[PBE0@PBE] vacancy-ordered double perovskite Cs2PbCl6 (Fm-3m), (111) surface, 6.3 Å film: calculated band gap = 3.5 eV
[DFT-PBE] (010) orthorhombic O2Si surface (Pna21), 14.2 Å thick film: calculated band gap = 3.8 eV [expt.: bulk O2Si (phase not stated): band gap 9.0 eV (indirect)]
[DFT-HSE06] (11-20) trigonal Si3Sn surface (P3m1), 8.0 Å thick hydrogen-passivated film: calculated band gap = 2.2 eV
[DFT-r2SCAN] tetragonal CNTa2 (P4/mmm): calculated band gap = 0.0 eV
[DFT-HSE06] alpha-CdO4S: calculated band gap = 5.0 eV
[DFT (LDA)] orthorhombic Ge2Si (Pmn21): calculated band gap = 0.4 eV
[DFT (LDA)] GeC3 (P-4m2): calculated band gap = 1.5 eV
[PBE0] tetragonal PbSe2Sn (P4/mmm): calculated band gap = 0.5 eV
[DFT-HSE06] (110) tetragonal TaTe4 surface (P4/mcc), 9.4 Å thick film (remark: doubtful: the step to a band edge, which was taken from another method's bands, may not hold here): calculated band gap = 0.0 eV [expt.: bulk TaTe4 (P4/mcc): band gap 0 eV (metallic, no gap)]
[GLLB-SC] (11-20) rhombohedral N2SiZn surface (R3m), 9.2 Å thick film: calculated band gap = 2.7 eV
[HSE06@PBE] GaAlS3 (C2/m): calculated band gap = 2.3 eV
[DFT-PBEsol] (11-20) trigonal Mg2STe surface (P3m1), 8.6 Å thick film: calculated band gap = 2.5 eV
[DFT-HSE06] orthorhombic O4SiTi (Cmmm): calculated band gap = 2.6 eV
[DFT-HSE06] (100) tetragonal InN4Sc2Y surface (I4/mmm), 11.6 Å thick film: calculated band gap = 2.0 eV
[HSE06@PBE] zinc-blende CdS (F-43m): calculated band gap = 2.1 eV [expt.: band gap 2.4 eV (zincblende, 300 K, direct)]
[HSE06@PBE] rhombohedral AsBGaSb (R3m): calculated band gap = 1.1 eV